* rhombohedral Li2Y2Ge2Mo9O24 (R3m): r2SCAN+rVV10 calculated least direct gap 1.02 eV
* O3-NaRhO2: r2SCAN meta-GGA calculated least direct gap 1.85 eV; vs experiment: band gap = 1.8 eV (298 K, UV-vis diffuse reflectance)
* triclinic iron phosphate (P-1): r2SCANh calculated least direct gap 3.63 eV, density 3.21 g/cm³; vs experiment: FePO4 (α, trigonal, P3121): density = 3.02 g/cm³
* trigonal calcium manganese zinc phosphide CaMnZnP2 (P3m1): HSE06 hybrid DFT calculated least direct gap 1.52 eV
* PdSiS3 (Pmma): HSE06 hybrid DFT calculated least direct gap 1.70 eV
* orthorhombic barium calcium magnesium telluride BaCaMgTe3 (Cmcm): r2SCAN meta-GGA calculated least direct gap 2.03 eV
* monoclinic copper metaborate (C2/c): r2SCAN+U calculated least direct gap 2.11 eV; vs experiment: CuB2O4 (I-42d): optical gap = 3.8 eV (onset of charge-transfer absorption; weaker crystal-field absorption at 1.35-2.5 eV)
* rhombohedral lanthanum titanium oxide LaTi15O24 (R-3): r2SCAN+U calculated least direct gap 0.98 eV
* tetragonal sodium chromium fluoride Na4CrF6 (P4/mmm): r2SCANh calculated least direct gap 2.87 eV, density 2.35 g/cm³
* Cs2Te (P63/mmc): HSE06 hybrid DFT calculated least direct gap 2.67 eV; vs experiment: Cs2Te (Pnma): band gap = 3.3 eV
* monoclinic ytterbium manganese iron oxide Yb2MnFeO6 (P2_1/c): HSE06 hybrid DFT calculated least direct gap 1.05 eV
* Li2Hf2NbN5 (P-1), no spin: r2SCAN meta-GGA calculated least direct gap 1.57 eV
* trigonal sodium calcium yttrium telluride NaCaYTe3 (P3m1): HSE06 hybrid DFT calculated least direct gap 2.20 eV, calculated band gap with spin-orbit coupling 1.34 eV
* orthorhombic Ca2Mn2As2PH (Cmcm): HSE06 hybrid DFT calculated least direct gap 2.23 eV
* LiAlTe2 (Pna21): HSE06 hybrid DFT calculated least direct gap 3.31 eV, density 3.99 g/cm³, energy above competing phases -52 meV/atom
* cubic barium titanium arsenide Ba4TiAs4 (P-43n): HSE06 hybrid DFT calculated least direct gap 1.64 eV, calculated band gap with spin-orbit coupling 1.57 eV
* monoclinic barium hafnium tin telluride BaHfSnTe5 (P2_1/m): r2SCAN meta-GGA calculated least direct gap 0.51 eV
* orthorhombic Ag6Au2Te3S (Imm2): HSE06 hybrid DFT calculated least direct gap 0.94 eV
* cubic zinc rhodium iridium sulfide Zn2RhIr3S8 (P-43m): HSE06 hybrid DFT calculated least direct gap 1.95 eV, calculated band gap with spin-orbit coupling 1.90 eV
* Fe2GaO4 (P4122): HSE06 hybrid DFT calculated least direct gap 2.61 eV, density 5.53 g/cm³, energy above competing phases 21 meV/atom
* trirutile-type lithium hexafluoromolybdate(IV) (P4_2/mnm): r2SCAN+U+rVV10 calculated least direct gap 1.93 eV
* trigonal strontium titanium technetium oxide Sr3Ti2TcO9 (P-3m1): r2SCAN+U calculated least direct gap 1.25 eV
* orthorhombic metaboric acid (P2_12_12_1): HSE06 hybrid DFT calculated least direct gap 8.96 eV
* triclinic sodium manganese aluminum oxide NaMn3AlO8 (P-1): HSE06 hybrid DFT calculated least direct gap 3.49 eV, density 4.32 g/cm³, energy above competing phases -10 meV/atom